{"formula": "monoclinic AsSeBr", "sg": "#11", "xc": "B3LYP", "computed minimum direct energy gap [eV]": 2.131}
{"formula": "cubic SrCaAgAs", "sg": "#216", "case": "same cell size and shape as SrCaAgSb", "xc": "GW (G0W0 from r2SCAN)", "computed minimum direct energy gap [eV]": 0.225}
{"formula": "Ta2O5", "sg": "Pmmn", "case": "-1.5% uniaxial strain along [010]", "measured": "unstrained Ta2O5 (Amm2): band gap 4.0 eV (powder, diffuse reflectance)", "xc": "PBEsol", "computed minimum direct energy gap [eV]": 2.898}
{"formula": "rhombohedral RbLi2YCl6", "sg": "#148", "case": "external pressure of 2 GPa", "xc": "HSE06", "computed minimum direct energy gap [eV]": 6.871}